DFT results

At the r2SCAN+rVV10 level, LaAgSe2 (P212121) shows a Pugh ratio (K/G) of 2.57, a compressional wave velocity of 3.52 km s⁻¹, a transverse elastic wave velocity v_t of 1.78 km s⁻¹, an average elastic wave velocity v_m of 2.00 km s⁻¹, a Debye temperature T_D of 198 K and an amorphous limit of the lattice thermal conductivity of 0.44 W/m·K.
According to r2SCAN meta-GGA, ScZrPdZn (P4mm) has an imaginary part of the interband dielectric function at 3 eV of 9.6 and an imaginary part of the interband dielectric function at 5 eV of 9.8.
According to r2SCAN meta-GGA, La2Al3Ge (R-3m) has a free-carrier plasma energy without interband screening of 3.39 eV, a minimum unscreened plasma energy over polarizations of 3.16 eV, a first (lowest) plasmon energy of 13.32 eV, a Q_LSP (−ε′/ε″) at 633 nm of 0.06, a solar absorptance of an opaque sample of 38 % and a T_vis of a 10 nm film of 17 %.
According to r2SCAN meta-GGA, Sc6P2SeS3 (C2/m) has an enthalpy of formation of -2.0 eV per atom.
At the r2SCAN meta-GGA level, Sr2AuSn3 (Cm) shows a Fermi-level DOS projected onto Sr 4d orbitals (per eV per Sr atom) of 0.47, a Fermi-level DOS projected onto Au 5d orbitals (per eV per Au atom) of 0.082, a Fermi-level DOS projected onto Sn 5s orbitals (per eV per Sn atom) of 0.078 and a Fermi-level DOS projected onto Sn 5p orbitals (per eV per Sn atom) of 0.50.
At the r2SCAN+rVV10 level, Ag3(AsF6)F2 (C222) shows a m_e* along b of 0.62 m0, a c-axis electron effective mass of 0.77 m0 and a m_e* along a of 0.81 m0.
According to r2SCAN meta-GGA, CsRb2MnH6 (Fm-3m) has an enthalpy of formation of -0.2 eV per atom.
At the r2SCAN meta-GGA level, Ga8BiAs7 (F-43m) shows a shear elastic modulus of 43.3 GPa, a Young's modulus E of 107 GPa, a ν of 0.23, a ρ_calc of 5.63 g/cm3, a hydrostatic bulk modulus of 66.7 GPa and a universal elastic anisotropy (A_U) of 0.42.
At the r2SCAN meta-GGA level, La5Mg8Sn8 (C2/m) shows an average partial charge on lanthanum by Bader partitioning of 1.42 e, an average partial charge on magnesium by Bader partitioning of 1.46 e and an average partial charge on tin by Bader partitioning of -2.34 e.
At the r2SCAN meta-GGA level, Li5Au2Tl (I4/mmm) shows a free-carrier plasma energy without interband screening of 6.30 eV, a minimum unscreened plasma energy over polarizations of 5.54 eV, a first (lowest) plasmon energy of 8.55 eV, a Q_LSP (−ε′/ε″) at 633 nm of 1.9, a solar absorptance of an opaque sample of 19 % and a T_vis of a 10 nm film of 32 %.
At the HSE06 hybrid DFT level, Eu3ReO6 (P21/c) shows a theoretical minimum direct band gap of 0.34 eV.
At the r2SCAN+rVV10 shifted to the HSE06 gap level, BaEuH2I2 (P4mm) shows a RI (long-wavelength limit) of 2.03, an electronic part of the relative permittivity (ε_el) of 4.13, an index of refraction at 589 nm of 2.09, a long-wavelength refractive-index anisotropy of 0.004, a 589 nm birefringence of 0.012 and an Abbe value of 20.
At the r2SCAN meta-GGA level, TiO2-II (Pbcn) shows a bandgap pressure coefficient α_P of 13.3 meV/GPa, a theoretical hydrostatic deformation potential of the gap (dE_g/dlnV) of -3.04 eV, a theoretical slope of the minimum direct gap vs. ln(V/V_0) of -3.28 eV and a hydrostatic bulk modulus of 228 GPa. Measurements on it find a bulk modulus of 206 GPa (quasi-hydrostatic compression in a laser-heated diamond anvil cell). Measurements on TiO2 (rutile, P42/mnm) find a pressure slope of the gap of 11.9 meV/GPa (298 K, indirect edge, wavelength-modulated absorption).
According to r2SCAN meta-GGA, Sc4Rh5Zn (P4/mmm) has an imaginary part of the interband dielectric function at 3 eV of 8.8 and an imaginary part of the interband dielectric function at 5 eV of 13.
According to r2SCAN meta-GGA, La2Pd12Sb7 (P-3) has a mean La Bader volume of 22.8 Å^3, a mean Pd Bader volume of 18.9 Å^3 and a mean Sb Bader volume of 20.8 Å^3.
At the r2SCAN meta-GGA level, Sr3Mg4 (I4/mmm) shows an intraband plasma frequency of 4.32 eV, an RMS Fermi velocity of 5.99 ×10⁵ m/s, a ρ_0 × λ of 17.3 ×10⁻¹⁶ Ω m², a smallest principal plasma frequency of 4.01 eV, a Drude plasma energy (maximum over directions) of 4.47 eV and a resistivity × MFP along the best axis of 17.0 ×10⁻¹⁶ Ω m².
At the r2SCAN+rVV10 level, Tl6I5Cl (C2/m) shows a hull distance of 29 meV/atom, an atomization energy per atom of 2.67 eV per atom, a ρ_calc of 6.55 g/cm3 and a formation energy E_f calculated with spin–orbit coupling (SOC) of -0.692 eV per atom.
According to r2SCAN+rVV10 shifted to the HSE06 gap, AlTe (P63/mmc) has a RI (long-wavelength limit) of 2.74, an electronic part of the relative permittivity (ε_el) of 7.51, an index of refraction at 589 nm of 3.03, a long-wavelength refractive-index anisotropy of 0.175, a 589 nm birefringence of 0.200 and an energy at which direct absorption first reaches 1 per micrometre of 2.76 eV.
According to r2SCAN meta-GGA, La6YIn (P4/mmm) has an intraband plasma frequency of 1.87 eV, an RMS Fermi velocity of 2.20 ×10⁵ m/s, a ρ_0 × λ of 33.6 ×10⁻¹⁶ Ω m², a smallest principal plasma frequency of 1.76 eV, a Drude plasma energy (maximum over directions) of 1.93 eV and a resistivity × MFP along the best axis of 32.1 ×10⁻¹⁶ Ω m².
According to r2SCAN meta-GGA, GdNi2Sn2 (P4/nmm) has a Gd 5d orbital occupancy per atom of 2.2, a centre of gravity of the occupied Gd 5d states with respect to the Fermi energy of -2.45 eV, a Gd 4f orbital occupancy per atom of 7.1, a centre of gravity of the occupied Gd 4f states with respect to the Fermi energy of -5.71 eV, a Ni 3d orbital occupancy per atom of 8.9 and a centre of gravity of the occupied Ni 3d states with respect to the Fermi energy of -1.85 eV.
According to r2SCAN meta-GGA, CrPd9Al2 (P4/mmm) has a C11 of 213 GPa, a C12 of 155 GPa, a C13 of 159 GPa, a C33 of 214 GPa, a C44 of 89.0 GPa and a C66 of 89.1 GPa.
At the r2SCAN+U level, MnTaV2O8 (Cmmm) shows a theoretical minimum direct band gap of 0.64 eV and a theoretical band gap with SOC of 0.42 eV.
According to r2SCAN meta-GGA, Pd5Au (Cmmm) has a magnetic polarization J of 0.16 T and a spin polarization of the density of states at the Fermi level of -42 %.
According to r2SCAN+U, LiCuMnO4 (Imma) has an enthalpy of formation of -1.6 eV per atom.